DFT results

Within r2SCAN+rVV10, Cu2Cr3SbS8 in R-3m is found to have an average volume per atom of 17.8 Å³ per atom. Within PBEsol, BaSrIn4O8 in Pm (at 4 GPa) is found to have an average volume per atom of 14.7 Å³ per atom. Within PBEsol, UIrSi in Pnma is found to have an average volume per atom of 17.3 Å³ per atom. PbSrHf2O6 in P4/mmm (at 6 GPa) was studied in LAK, where its average volume per atom equals 13.8 Å³ per atom. Within r2SCAN, HfTi2Ta2N5 in R-3m is found to have an average volume per atom of 10.4 Å³ per atom. InGa7Te2Se6 in P3m1 (at 6 GPa) was studied in r2SCAN+D3(BJ), where its average volume per atom equals 23.3 Å³ per atom. Ti3MoSi4 in Pm was studied in r2SCAN, where its average volume per atom equals 14.5 Å³ per atom. Within PBEsol, Sc2Bi2TeSe in P4mm (+1% biaxial strain in the (100) plane) is found to have an average volume per atom of 25.5 Å³ per atom. Within PET-OMAD-S (machine-learned potential), Pb4SnSe5 in R-3m is found to have an average volume per atom of 28.0 Å³ per atom. Within PBEsol, Cd2FeHgTe4 in Pmm2 (+1.5% uniaxial strain along [010]) is found to have an average volume per atom of 32.0 Å³ per atom. Within HSE06, vysotskite (PdS) (+1.2% uniaxial strain along [100]) is found to have an average volume per atom of 17.3 Å³ per atom. Measurements on unstrained PdS (P42/m) find a volume of 17.08 Å³/atom (diffraction). Within PBEsol, BaCd2P2 in P-3m1 (-3% biaxial strain in the (11-20) plane) is found to have an average volume per atom of 23.7 Å³ per atom. Within r2SCAN+rVV10, GeBi4STe6 in P-3m1 is found to have an average volume per atom of 32.3 Å³ per atom. Ga5P2AsSb2 in Imm2 was studied in r2SCAN, where its average volume per atom equals 24.0 Å³ per atom. V2N in P4_2/mnm was studied in HSE06, where its average volume per atom equals 10.3 Å³ per atom. InGaAlSb3 in Cm (-1.5% uniaxial strain along [001]) was studied in SevenNet-0 (machine-learned potential), where its average volume per atom equals 32.1 Å³ per atom. TiMoAlC in P-3m1 was studied in r2SCAN, where its average volume per atom equals 13.5 Å³ per atom. LiYbAg2Sb2 in P-3m1 (+1.5% biaxial strain in the (0001) plane) was studied in r2SCAN, where its average volume per atom equals 22.6 Å³ per atom. Within SG4, La4Zn2Al in R-3m is found to have an average volume per atom of 27.4 Å³ per atom. Within r2SCAN, La4RhAg3 in Pmm2 (-1.5% biaxial strain in the (100) plane) is found to have an average volume per atom of 27.3 Å³ per atom. Within HSE12s+SOC, TaIr3Al2 in P4/mmm (at 10 GPa) is found to have an average volume per atom of 13.5 Å³ per atom. Within r2SCAN+D3(BJ), SnMo2S4Te2 in P3m1 is found to have an average volume per atom of 22.4 Å³ per atom. Within r2SCAN+D3(BJ), SbGaSeTe2 in R3m (at 1 GPa) is found to have an average volume per atom of 27.2 Å³ per atom. Zr4Fe2Pt2SbAs3 in C2 (-4.5% biaxial strain in the (100) plane) was studied in PBEsol, where its average volume per atom equals 17.4 Å³ per atom. Mg2AlSbN4 in Pmn21 was studied in r2SCAN, where its average volume per atom equals 12.5 Å³ per atom. In4NAs3 in P3m1 (+1% uniaxial strain along [0001]) was studied in r2SCAN+rVV10, where its average volume per atom equals 24.8 Å³ per atom. Within AM05, Cu3Ag in I4/mmm is found to have an average volume per atom of 12.7 Å³ per atom. Within HSE06, Zr3CuN in Cmcm is found to have an average volume per atom of 16.5 Å³ per atom. CaPt2AlSn in P4/nmm was studied in PBEsol, where its average volume per atom equals 19.9 Å³ per atom. Within r2SCAN, Cu3BiO4 in I-42m is found to have an average volume per atom of 11.7 Å³ per atom. Ti2W10Al3Cu in Fmm2 (+1.5% biaxial strain in the (001) plane) was studied in CHGNet 0.3.0 (machine-learned potential), where its average volume per atom equals 16.0 Å³ per atom. Within PBEsol, rock-salt CdO is found to have an average volume per atom of 13.0 Å³ per atom. When CdO (Fm-3m) is measured, the volume is 12.94 Å³/atom (diffraction).